{"formula": "CaClI", "sg": "C2/m, No. 12", "xc": "HSE06+D3", "calculated minimum direct energy gap [eV]": 5.373}
{"formula": "Tl3VO4", "sg": "Imm2", "case": "+1.5% uniaxial strain along [100], other dimensions held", "xc": "MN12-SX", "calculated minimum direct energy gap [eV]": 3.800}
{"formula": "LaNbO₄", "sg": "I4₁/a, No. 88", "case": "+1.5% uniaxial deformation along [001]", "xc": "HISS+SOC", "calculated minimum direct energy gap [eV]": 6.685, "experimental value": "unstrained LaNbO4 (monoclinic fergusonite, C2/c): band gap 4.35 eV (powder, UV-vis diffuse reflectance)"}
{"formula": "SiGe", "sg": "P3m1", "case": "+1.5% biaxial strain in the (0001) plane", "xc": "HSE06", "calculated minimum direct energy gap [eV]": 1.055, "energy difference ΔE with respect to the unstrained lattice [meV per atom]": 6.181, "average in-plane normal stress (+ tensile, − compressive) [GPa]": 3.007}
{"formula": "SrGaScS₄", "sg": "P4/nbm, No. 125", "xc": "PBEsol", "calculated minimum direct energy gap [eV]": 2.584}
{"formula": "AuAlSe₂", "sg": "P4₂/m, No. 84", "xc": "PBEsol", "calculated minimum direct energy gap [eV]": 2.880}
{"formula": "MgTiRhIn", "sg": "F4̄3m, No. 216", "case": "cell parameters taken from MgTiRhAl", "xc": "HSE06", "calculated minimum direct energy gap [eV]": 1.892}
{"formula": "Hf₅ZrO₆", "sg": "P6̄, No. 174", "case": "under +1.5% shear between [11̄00] and [0001]", "xc": "HISS", "remark": "doubtful", "calculated minimum direct energy gap [eV]": 0.302}
{"formula": "HgZnS₂", "sg": "Pmn2₁, No. 31", "xc": "PBEsol", "calculated minimum direct energy gap [eV]": 0.456}
{"formula": "BeMg3SeTe3", "sg": "Cm", "xc": "HSE06", "calculated minimum direct energy gap [eV]": 2.881}
{"formula": "RbYIn2I6", "sg": "R3", "xc": "HSE06", "calculated minimum direct energy gap [eV]": 2.901}
{"formula": "Na₂LiAg₃C₆", "sg": "R32, No. 155", "xc": "DD-RSH-CAM", "calculated minimum direct energy gap [eV]": 4.818}